{"formula": "hafnium titanate (HfTiO4)", "sg": "R-3m", "xc": "SevenNet-l3i5 (machine-learned potential)", "cell volume per atom [Å^3/atom]": 10.1}
{"formula": "MgSnTe2", "sg": "P4/mmm", "xc": "DFT (PBEsol)", "cell volume per atom [Å^3/atom]": 29.1}
{"formula": "K2TaSbO6", "sg": "P4/mmm", "case": "uniaxial strain ∥ [110]: +3%", "xc": "DFT (r2SCAN)", "cell volume per atom [Å^3/atom]": 12.8}
{"formula": "Ga3PSb2", "sg": "Imm2", "xc": "MACE-MPA-0 (machine-learned potential)", "cell volume per atom [Å^3/atom]": 26.3}
{"formula": "rock-salt CdS", "sg": "Fm-3m", "xc": "DFT (PBEsol)", "cell volume per atom [Å^3/atom]": 19.6, "lab value": "CdS (F-43m): volume = 24.81 Å³/atom (diffraction)"}
{"formula": "K2Hg3Ge2S8", "sg": "C2", "case": "+1.5% uniaxial strain along [100]", "xc": "CHGNet 0.3.0 (machine-learned potential)", "cell volume per atom [Å^3/atom]": 28.0, "lab value": "unstrained K2Hg3Ge2S8 (C2): volume = 25.76 Å³/atom (293 K, diffraction)"}
{"formula": "BAlPSb", "sg": "R3m", "case": "P = 4 GPa", "xc": "DFT (PBEsol)", "cell volume per atom [Å^3/atom]": 16.8}
{"formula": "Sr2ZrTiO6", "sg": "I4/m", "xc": "DFT (PBEsol)", "cell volume per atom [Å^3/atom]": 12.8}
{"formula": "zirconium nickel tin (ZrNiSn)", "sg": "P-62m", "xc": "SevenNet-0 (machine-learned potential)", "cell volume per atom [Å^3/atom]": 18.0, "lab value": "ZrNiSn (F-43m): volume = 19.04 Å³/atom (diffraction)"}
{"formula": "Li2BiAsF12", "sg": "P-1", "xc": "SevenNet-l3i5 (machine-learned potential)", "cell volume per atom [Å^3/atom]": 13.9}
{"formula": "LiAlO2", "sg": "P41212", "case": "+0.5% biaxial strain in the (001) plane", "xc": "PET-OMAD-S (machine-learned potential)", "cell volume per atom [Å^3/atom]": 10.5, "lab value": "unstrained LiAlO2 (P41212): volume = 10.52 Å³/atom (diffraction)"}
{"formula": "Co2PtPd", "sg": "Cmmm", "case": "uniaxial strain ∥ [001]: +2%", "xc": "DFT (PBE)", "cell volume per atom [Å^3/atom]": 13.5}
{"formula": "GeSiN2O", "sg": "Cm", "xc": "PET-MAD-S 1.6 (machine-learned potential)", "cell volume per atom [Å^3/atom]": 12.9}
{"formula": "HfTiNb2N4", "sg": "P2/m", "case": "+0.5% uniaxial strain along [001]", "xc": "DFT (PBEsol)", "cell volume per atom [Å^3/atom]": 10.5}
{"formula": "Al3PAs2", "sg": "Imm2", "xc": "GFN1-xTB (tight binding)", "cell volume per atom [Å^3/atom]": 21.5}
{"formula": "NiAs-type MoN", "sg": "P63/mmc", "case": "+3% uniaxial strain along [11-20]", "xc": "MACE-MPA-0 (machine-learned potential)", "cell volume per atom [Å^3/atom]": 10.1, "lab value": "unstrained MoN (P63mc): volume = 10.01 Å³/atom (diffraction)"}
{"formula": "BST50 (BaSrTi2O6)", "sg": "Fm-3m", "case": "uniaxial strain ∥ [111]: -3%", "xc": "PET-OMat-S (machine-learned potential)", "cell volume per atom [Å^3/atom]": 12.5}
{"formula": "ScIn3C3", "sg": "P-6m2", "xc": "DFT (LDA)", "cell volume per atom [Å^3/atom]": 17.0}
{"formula": "Zr2SSe3", "sg": "P3m1", "xc": "rev-vdW-DF2", "cell volume per atom [Å^3/atom]": 24.6}
{"formula": "ZnGeSi2N4", "sg": "I-4", "xc": "MACE-MPA-0 (machine-learned potential)", "cell volume per atom [Å^3/atom]": 11.6}
{"formula": "B2 TiRu", "sg": "Pm-3m", "case": "P = 4.5 GPa", "xc": "PET-OMat-S (machine-learned potential)", "cell volume per atom [Å^3/atom]": 14.3, "lab value": "TiRu (Pm-3m) at ambient pressure: volume = 14.42 Å³/atom (diffraction)"}
{"formula": "PbZnSSe", "sg": "R3m", "xc": "PET-MAD-S 1.6 (machine-learned potential)", "cell volume per atom [Å^3/atom]": 28.3}
{"formula": "CdSnSbBi", "sg": "R3m", "xc": "DFT (PBEsol)", "cell volume per atom [Å^3/atom]": 35.6}
{"formula": "Sc2InAlN4", "sg": "R3m", "case": "R3m order with 20% unlike pairs", "xc": "DFT (PBEsol)", "cell volume per atom [Å^3/atom]": 10.8}
{"formula": "hcp scandium", "xc": "PBEsol+U", "cell volume per atom [Å^3/atom]": 23.6, "lab value": "volume = 24.81 Å³/atom (diffraction)"}
{"formula": "SnSi4Ge5", "sg": "R3m", "case": "-1% (0001) biaxial strain", "xc": "DFT (PBE)", "cell volume per atom [Å^3/atom]": 23.0}
{"formula": "Sc4GaN5", "sg": "C2/m", "xc": "PET-OMat-S (machine-learned potential)", "cell volume per atom [Å^3/atom]": 11.2}
{"formula": "LiGa2", "sg": "Fm-3m", "xc": "PET-OMAD-S (machine-learned potential)", "cell volume per atom [Å^3/atom]": 16.7}
{"formula": "Ti2TaNbRu4", "sg": "P4/mmm", "case": "uniaxial strain ∥ [110]: -1%", "xc": "DFT (PBE)", "cell volume per atom [Å^3/atom]": 15.3}
{"formula": "Ag3In4", "sg": "I4/mmm", "case": "+3% (001) biaxial strain", "xc": "PET-OMat-S (machine-learned potential)", "cell volume per atom [Å^3/atom]": 22.6}
{"formula": "orthorhombic LISe", "case": "-2% (010) biaxial strain", "xc": "WC", "cell volume per atom [Å^3/atom]": 25.9}
{"formula": "silver indium telluride (AgInTe2)", "sg": "R3m", "xc": "AM05", "cell volume per atom [Å^3/atom]": 27.2, "lab value": "AgInTe2 (I-42d): volume = 33.02 Å³/atom (diffraction)"}